Simulation summary

crystal & space group & system & observed & functional & remark & result \\
\hline
RuO2 & P42/mnm & - & plasma energy = 5.22 eV (Drude term of Drude-Lorentz fit, bulk), plasma energy = 3.16 eV (in the basal plane, reflectivity) & GGA-PBEsol & - & density of states within about 0.2 eV of the Fermi level 0.570 states/eV per atom; Drude plasma energy (mean over directions) 3.637 eV; Drude plasma energy (in the basal plane) 3.632 eV; Drude plasma energy (along c) 3.647 eV; resistivity times mean free path, ρλ (mean over directions) 11.71 10⁻¹⁶ Ω m²; resistivity times mean free path, ρλ (in the basal plane) 12.03 10⁻¹⁶ Ω m² \\
SiO2 & P6322 & biaxial ε∥ = -1.5%, (11-20) plane & unstrained SiO2 (P3221): volume = 12.56 Å³/atom (diffraction) & r²SCAN & - & volume 15.0 Å³ per atom \\
Ni4Hg3Si3 & Pm & - & - & GGA-PBEsol & - & density 10.34 g/cm³; mean distance to the nearest neighbour 2.403 Å; lattice constant b 3.882 Å; lattice constant c 6.826 Å; β of the conventional cell 90.74 °; mean distance from the Hg site to its 11 nearest neighbours 2.854 Å \\
Ga2SeTe2 & - & two-dimensional crystal, cell parameters taken from Sc2SeTe2 & - & GGA-PBE & - & work function 5.04 eV \\
FeCoB2 & P21/m & [100] axis strained uniaxially by +2% & - & PET-OMat-S (machine-learned potential) & - & volume 7.9 Å³ per atom \\
YLuO3 & P3m1 & - & - & GGA-PBEsol & - & lattice constant a 3.583 Å; lattice constant c 5.716 Å; density 8.148 g/cm³; mean distance to the nearest neighbour 2.223 Å \\
Mn2AgAl & P4/mmm & spins alternating (100) planes & - & r²SCAN & - & net moment 0.00 μB per atom \\
CuAu-ordered Ga2SbAs & P-4m2 & +1.12% shear strain between [110] and [001] & - & DFT-LDA & - & energy relative to the unstrained cell 0.438 meV/atom; shear stress 0.494 GPa \\
VFe3N & Pm-3m & - & - & GGA-PBEsol & doubtful: it includes the strain energy of another functional's geometry & energy of formation -0.13 eV per atom \\
NaLaIrO4 & I4mm & - & - & rSCAN & doubtful: it includes the strain energy of another functional's geometry & energy of formation -2.06 eV per atom \\
RbSbF6 & R-3 & - & - & r²SCAN & - & lowest optical phonon at the zone centre (negative if imaginary) 77.06 cm⁻¹; mean electronic relative permittivity 2.011; long-wavelength refractive index (mean over directions) 1.418; birefringence (extraordinary less ordinary index) 0.012 \\
CaLa2Se4 & I-42d & - & - & HSE & - & calculated band gap 2.66 eV \\